{"compound": "AuLaO3", "space_group": "Ama2", "lab value": "AuLaO3 (Pbcm): volume 15.02 Å³/atom (diffraction)", "method": "PBEsol", "V/N [Å³ per atom]": 14.8}
{"compound": "ZrNbCSn", "space_group": "P-3m1", "method": "r2SCAN", "DOS near EF (about ±0.2 eV) [states/eV per atom]": 0.385}
{"compound": "K4RbCsTe2H2", "space_group": "I4/mmm", "method": "PBEsol", "one-third of the trace of the high-frequency dielectric tensor": 4.077, "polarization-averaged long-wavelength refractive index": 2.019, "ne − no": 0.003, "lowest Γ-point phonon frequency excluding acoustic modes (imaginary reported as negative) [cm^-1]": -25.30}
{"compound": "Zr4RhIn", "space_group": "P4/mmm", "method": "vdW-DF3-opt2", "DOS near EF (about ±0.2 eV) [states/eV per atom]": 0.769}